First-principles data

compound & space group & case & method & remark & result & experiment \\
\hline
PtNiSi$_{2}$(010) & Pmc2$_{1}$, no. 26 & 17.6-Å-thick slab & DFT (PBE) & - & DOS near E$_{F}$ (about ±0.2 eV) 0.444 states/eV per atom & - \\
ZrGaH$_{3}$(001) & Cmcm, no. 63 & 8.2-Å-thick slab & DFT (PBEsol) & doubtful: the cell's symmetry or starting geometry may have kept it from a lower structure & DOS near E$_{F}$ (about ±0.2 eV) 0.228 states/eV per atom & - \\
TlI & I4/mmm, no. 139 & neutral Tl vacancy, 32-atom simulation cell, +1% equibiaxial strain parallel to (001) & DFT-LDA & - & computed max. energy gap near E$_{F}$ 1.814 eV; computed E$_{gap}$ (HOMO-LUMO) 0.000 eV & undoped TlI (Cmcm): band gap = 2.79 eV \\
TiC & R$\bar{3}$m, no. 166 & neutral native C interstitial, in-plane strain: +3% biaxial, plane: (111), cell size: 32 atoms, μ_C at the C-rich limit & DFT (PBEsol) & - & defect formation energy 2.39 eV & - \\
NbC & F$\bar{4}$3m, no. 216 & - & DFT (PBE) & - & V/N 14.1 Å³/atom & NbC (Fm-3m): volume = 11.16 Å³/atom (diffraction) \\
HgI2-type ZnCl$_{2}$ & - & - & HSE06@PBE & - & computed VBM–CBM gap 5.24 eV & - \\
Sn$_{2}$SSe(100) & Pmn2$_{1}$, no. 31 & 4.1-Å-thick slab & DFT (PBEsol) & doubtful: it includes the strain energy of another functional's geometry & surface energy σ 0.31 J/m^2 & - \\
antifluorite Rb2S & Fm-3m & (111) surface, 13.6 Å film & r2SCAN meta-GGA & - & electron affinity 0.77 eV & - \\
InGaAlAs$_{3}$ & Imm2, no. 44 & - & r2SCAN+D3(BJ) & - & frequency of the lowest Γ-point optical mode (negative values denote imaginary frequencies) 61.27 cm^-1 & - \\
Cs$_{2}$Na$_{2}$PBr & P4mm, no. 99 & substitutional Pb impurity at the Na site, 12.5% Pb-doped & DFT (PBE) & - & computed max. energy gap near E$_{F}$ 0.255 eV; computed E$_{gap}$ (HOMO-LUMO) 0.083 eV & - \\
wurtzite MgSe(11$\bar{2}$0) & - & 8.4-Å-thick slab & r2SCAN meta-GGA & - & electron affinity 3.05 eV & - \\
B20 PtAl & P2$_{1}$3, no. 198 & neutral Pt vacancy, supercell size: 32 atoms & optB88-vdW & doubtful & DOS near E$_{F}$ (about ±0.4 eV) 0.201 states/eV per atom & - \\